monoclinic Tl₂Hg₃Te₄ [C2/c, No. 15] was studied in HSE06 hybrid DFT, where its calculated minimum vertical gap between the valence and conduction bands equals 1.54 eV. Measurements on it find an optical gap of 0.9 eV (at an unstated temperature).
monoclinic CsCdInTe₃ [C2/c, No. 15] was studied in HSE06, corrected for spin-orbit coupling, where its calculated minimum vertical gap between the valence and conduction bands equals 1.76 eV. In experiments on it, the band gap is 1.78 eV (direct).
Within HSE06 hybrid DFT, cubic CaB₆ [Pm-3m, No. 221] is found to have a calculated minimum vertical gap between the valence and conduction bands of 0.41 eV. In the lab, CaB6 (Pm-3m) shows a band gap of 1.15 eV (cubic hexaboride, single crystal, ARPES combined with RIXS and x-ray absorption).
Within optB88-vdW, reedmergnerite (NaSi₃BO₈) is found to have a calculated minimum vertical gap between the valence and conduction bands of 5.38 eV.
Within r2SCANh, Sr2Nb2O7 [Cmc21] is found to have a calculated minimum vertical gap between the valence and conduction bands of 4.24 eV. As measured, Sr2Nb2O7 (Cmc21) has a band gap of 3.9 eV (layered perovskite).
Within r2SCANh, tetragonal Ba₄Ga₄SnSe₁₂ [P-42₁c, No. 114] is found to have a calculated minimum vertical gap between the valence and conduction bands of 2.53 eV. When it is measured, the band gap is 2.16 eV (tetragonal).
rhombohedral In(OH)₃ [R-3, No. 148] was studied in DFT-LDA, where its calculated minimum vertical gap between the valence and conduction bands equals 3.07 eV. In the lab, In(OH)3 (cubic, Im-3) shows a band gap of 4.99 eV (powder, UV-vis diffuse reflectance).
Within r2SCAN meta-GGA, rock-salt BaTe is found to have a calculated minimum vertical gap between the valence and conduction bands of 2.36 eV.
Within HLE17, monoclinic Rb₂Zn₃(SeO₃)₄ [P2₁/c, No. 14] (geometry optimized with r2SCAN) is found to have a calculated minimum vertical gap between the valence and conduction bands of 5.04 eV.
Within HSE06+D3, stannite-type Cu₂CoSnS₄ (remark: D3 may have made this false) is found to have a calculated minimum vertical gap between the valence and conduction bands of 1.83 eV.
Within rev-vdW-DF2, monoclinic AsSeI [P2₁/c, No. 14] is found to have a calculated minimum vertical gap between the valence and conduction bands of 1.02 eV.
low-temperature argyrodite Ag₈SnSe₆ was studied in r2SCAN meta-GGA (remark: it relaxed far from the starting structure), where its calculated minimum vertical gap between the valence and conduction bands equals 0.37 eV. When it is measured, the optical gap is 0.83 eV (β', 295 K, absorption edge).
rhombohedral Na₃Sn₂ClF₆ [R-3c, No. 167] (geometry optimized with r2SCAN) was studied in QSGW with the vertex, where its calculated minimum vertical gap between the valence and conduction bands equals 6.74 eV.
zinc-blende BeS [F-43m] was studied in MS2, where its calculated minimum vertical gap between the valence and conduction bands equals 6.28 eV.
β-UO3 [P21] was studied in BLYP (remark: it relaxed far from the starting structure), where its calculated minimum vertical gap between the valence and conduction bands equals 1.80 eV. In the lab, it shows a band gap of 2.17 eV (experimental value quoted from Idriss).
rock-salt SrSe [Fm-3m, No. 225] was studied in r2SCANh, where its calculated minimum vertical gap between the valence and conduction bands equals 3.82 eV. In the lab, it shows a smallest direct gap of 4.47 eV (NaCl structure, 2 K, at X).
Within HSE06 hybrid DFT, gillespite (BaFeSi₄O₁₀) is found to have a calculated minimum vertical gap between the valence and conduction bands of 4.37 eV.
Within r2SCANh, 3R-ZrCl₂ is found to have a calculated minimum vertical gap between the valence and conduction bands of 2.09 eV.
Within LAK, tetragonal KAg₂SbS₄ [I-42m, No. 121] (structure relaxed with r2SCAN+rVV10) is found to have a calculated minimum vertical gap between the valence and conduction bands of 1.55 eV.
inverse spinel CoFe₂O₄ [Imma, No. 74] was studied in HSE06 hybrid DFT, where its calculated minimum vertical gap between the valence and conduction bands equals 2.17 eV.
Within rVV10, marcasite-type RuSb₂ [Pnnm, No. 58] is found to have a calculated minimum vertical gap between the valence and conduction bands of 0.48 eV. In experiments on it, the smallest direct gap is 0.79 eV (orthorhombic marcasite-type, single crystal, along c, infrared reflectivity).
α-Fe₂O₃ [R-3c, No. 167] was studied in optB86b-vdW, where its calculated minimum vertical gap between the valence and conduction bands equals 0.49 eV. When it is measured, the smallest direct gap is 2.58 eV (corundum, photoelectrochemical spectral response).
orthorhombic CuGeO₃ was studied in HSEsol, where its calculated minimum vertical gap between the valence and conduction bands equals 3.99 eV. In experiments on CuGeO3 (dehydrated dioptase type, R-3), the band gap is 3.47 eV (powder, 300 K, UV-VIS reflectance).
perovskite LaRhO₃ was studied in LAK, where its calculated minimum vertical gap between the valence and conduction bands equals 1.01 eV. In the lab, it shows a band gap of 1.6 eV (perovskite, approximate value).
Within HSE06 hybrid DFT, wolframite-type MgWO₄ (geometry optimized with r2SCAN) is found to have a calculated minimum vertical gap between the valence and conduction bands of 4.94 eV. Experiment gives it an optical gap of 4.17 eV (at an unstated temperature, by ultraviolet–visible spectroscopy, on a sample made by solid-state reaction).
crednerite CuMnO₂ (r2SCAN+U relaxed structure) was studied in G0W0 from r2SCAN, where its calculated minimum vertical gap between the valence and conduction bands equals 1.81 eV.
cubic perovskite CsCaCl₃ (structure relaxed with r2SCAN+rVV10) was studied in QSGW, where its calculated minimum vertical gap between the valence and conduction bands equals 9.92 eV.
Within DFT (PBEsol), CoBr2 [P-3m1] is found to have a calculated minimum vertical gap between the valence and conduction bands of 0.27 eV. As measured, CoBr2 (P-3m1) has a band gap of 3.0 eV (film, 1 layer, scanning tunnelling spectroscopy).
monoclinic Sb₂O₅ [C2/c, No. 15] was studied in HSE06, corrected for spin-orbit coupling, where its calculated minimum vertical gap between the valence and conduction bands equals 2.47 eV.
Within GLLB-SC, tetragonal BiOBr [P4/nmm] (on the r2SCAN+rVV10 structure) is found to have a calculated minimum vertical gap between the valence and conduction bands of 4.24 eV. Experimentally, BiOBr (P4/nmm) has a smallest direct gap of 3.0 eV (293 K, optical absorption).
Within HSE06+D3, cubic SrF2 [Fm-3m] is found to have a calculated minimum vertical gap between the valence and conduction bands of 9.22 eV.
Within B3LYP, trigonal SrCd₂Sb₂ [P-3m1, No. 164] (structure relaxed with r2SCAN+rVV10) is found to have a calculated minimum vertical gap between the valence and conduction bands of 0.92 eV.